Computed values

As measured, CdF2 (Fm-3m) has a bulk modulus of 106 GPa. When cubic CdF2 is calculated with r2SCAN0, the compression modulus is 118 GPa.
When cubic Laves phase Al2Y is calculated with revPBE, the volume per atom is 21 Å^3/atom.
We ran r²SCAN on NaInTe2 (space group I4/mcm) and found that its ΔEf is -0.7 eV/atom.
Experimentally, RhSe2 (Pa-3) has a volume of 17.84 Å³/atom (diffraction). When pyrite-type RhSe2 is calculated with BEEF-vdW, the volume per atom is 19 Å^3/atom.
When BN (F-43m) is measured, the volume is 5.91 Å³/atom (diffraction). When zinc-blende BN is calculated with r2SCAN+D4, the volume per atom is 6 Å^3/atom.
We ran HSE06+D3 on CaC2-type BaC2 and found that its volume per atom is 22 Å^3/atom.
In experiments on HfB2 (P6/mmm), a = 3.141 Å (hexagonal). When AlB2-type HfB2 is calculated with vdW-DF-cx, the a is 3.137 Å and the lattice parameter c is 3.469 Å.
When Cs3Cu2I5 (space group Pnma) is calculated with r2SCANh, the ΔEf is -1.2 eV/atom.